Computed values

We ran rVV10 on trigonal Ta2Si (ditantalum silicide) (P-3m1) and found that its softest optical mode frequency at q = 0 (negative if unstable) is 111.6 cm-1.

When rhombohedral ZnCa4Se5 (R-3m) is calculated with GW (G0W0 from PBEsol), the calculated lowest direct bandgap is 3.005 eV.

We ran mBEEF on cubic MnCo (Pm-3m) and found that its net magnetization is 2.09 μ_B/atom.

When trigonal CuAsTe (P-3m1) is calculated with DFT-HSE06, the volume per atom is 25.2 Å³ per atom.

We ran DFT (LDA) on tetragonal Sn2InZr (P4/mmm) and found that its ΔH_f is -0.16 eV per atom.

We ran DFT-HSE06 on hexagonal Zn6CuPd2 (P-62m) and found that its calculated E_g is 0.00 eV.

When rhombohedral YAsO3 (R3m) is calculated with DFT-PBEsol, the volume per atom is 17.2 Å³ per atom.

We ran DFT-PBEsol on LaNbO4 (I41/amd) and found that its calculated E_g is 4.19 eV. In experiments on LaNbO4 (monoclinic fergusonite, C2/c), the band gap is 4.35 eV (powder, UV-vis diffuse reflectance).

When trigonal H2As2ZrO6 (P-3m1) (same cell size and shape as H2P2ZrO6) is calculated with HSE06+D3, the softest optical mode frequency at q = 0 (negative if unstable) is -149.3 cm-1.

When monoclinic CdCa2IBr5 (Cm) (under uniaxial strain of +2.4% in the [010] direction) is calculated with r2SCANh+SOC, the calculated E_g is 3.75 eV.

When tetragonal CaSrSb (I4/mmm) is calculated with r2SCANh, the calculated lowest direct bandgap is 0.804 eV.

We ran DFT-PBEsol on tetragonal Fe2TiZr (P4/mmm) and found that its DOS near E_F (about ±0.2 eV) is 0.457 states/eV per atom, its modulus of rigidity (Hill average) is 74.80 GPa, its polycrystalline Young's modulus (Hill) is 198.2 GPa, its elastic stiffness c11 is 339.9 GPa, its elastic stiffness c12 is 101.5 GPa and its elastic stiffness c13 is 116.5 GPa.